DFT results

MACE-MPA-0+D3(BJ) (machine-learned potential) predicts that HfZr2SiO8 (space group C222) has a bulk modulus B0 of 183 GPa. r2SCAN+rVV10 gives Au2GeS3 (space group Cc) a harmonic mean of the directional hole effective masses of 0.353 m_e. DFT (PBEsol) gives beta-SrSi2 (space group I41/amd) (+1.5% biaxial strain in the (110) plane) a mean density of states in a window of roughly ±0.2 eV centred on EF of 0.320 states/eV per atom. DFT (PBE) predicts that FeNiB2 (space group Amm2) (+2.4% biaxial strain in the (001) plane) has a maximum distance from Fe to its first-shell neighbors of 2.203 Å and an out-of-plane strain ε⊥ for the (001) orientation of -1.649 %. PBE+D3 gives T′-La2CuO4 (space group I4/mmm) (uniaxially strained by +1.5% along [100]) (remark: doubtful) a mean density of states in a window of roughly ±0.2 eV centred on EF of 0.140 states/eV per atom. DFT (LDA) gives InFeO3 (space group P63/mmc) (+5.4% shear strain between [0001] and [11-20]) a mean nearest-neighbour distance of 1.934 Å, a smallest first-neighbour distance of oxygen of 1.879 Å and a maximum distance from O to its first-shell neighbors of 1.891 Å. HSE06@PBE gives a 2D sheet of ZnSnCl6 a CBM depth below vacuum of 4.41 eV. DFT (PBEsol) predicts that hexagonal Gd2O2S (keeping the Nd2O2S lattice) has a largest local spin magnetic moment μ_spin of 6.781 Bohr magnetons. Experimentally, unstrained Gd2O2S (P-3m1) has an ordered moment of 6.78 μB (powder, for Gd, 1.8 K, magnetisation plateau above 12 T). DFT (r2SCAN) predicts that ordered TiPtGe0.5Si0.5 (space group Pmn21) (uniaxially strained by -1% along [010]) (remark: doubtful: the average over energy may be far from the value at the Fermi level itself, and can even change the other way) has a mean density of states in a window of roughly ±0.4 eV centred on EF of 0.392 states/eV per atom. DFT (LDA) gives TlAl2CAs (space group P4mm) a lowest ω_opt(Γ) (< 0 if imaginary) of 65.05 cm⁻¹. DFT (PBEsol) predicts that In3Ga2AlP6 (space group C222) (keeping the In3Ga2AlAs6 lattice) has a bulk modulus B0 of 44 GPa. PET-MAD-S 1.6 (machine-learned potential) predicts that SrMgO2 (space group R-3m) (P = 4 GPa) has an isotropic shear modulus μ (Hill approximation) of 71.63 GPa, a VRH-averaged elastic modulus E of 180.7 GPa, an elastic stiffness constant C11 of 199.0 GPa, an elastic stiffness constant C12 of 94.70 GPa, an elastic stiffness constant C13 of 70.39 GPa and an elastic stiffness constant C33 of 273.2 GPa.